Simulation summary

Task: estimate the PBE result for rhombohedral TiVSi2 in R-3m, No. 166 (on the lattice of TiTaSi2).
Answer: computed bandgap energy 0.00 eV

Task: estimate the r2SCAN result for orthorhombic MnFePtNi5 in Immm, No. 71.
Answer: computed bandgap energy 0.00 eV

Q: What does LDA give for BaCuTeF in P4/nmm?
A: The computed bandgap energy is 0.78 eV.
When it is measured, the band gap is 2.3 eV (298 K, bulk sample).

Task: estimate the PBE result for orthorhombic AgBiI4 in Imma, No. 74.
Answer: computed bandgap energy 0.99 eV
As measured, AgBiI4 (rudorffite, hexagonal setting, R-3m) has a band gap of 1.72 eV (powder, UV-vis diffuse reflectance).

Task: estimate the r2SCAN result for orthorhombic ZrVSi2 in Pmn21, No. 31 (+3.6% shear strain between [001] and [010]).
Answer: computed bandgap energy 0.00 eV

Task: estimate the HSE06 result for trigonal InAlPSb in P3m1, No. 156 (on the lattice of GaAlPSb).
Answer: computed bandgap energy 1.17 eV

Task: estimate the HSE06@PBE result for rhombohedral Li2TaNbO6 in R3, No. 146.
Answer: computed bandgap energy 5.45 eV

Q: What does PBEsol give for 15R-SiC in R3m (-0.5% uniaxial strain along [0001])?
A: The computed bandgap energy is 1.84 eV.
As measured, unstrained SiC (15R, R3m) has a band gap of 3.0 eV (indirect).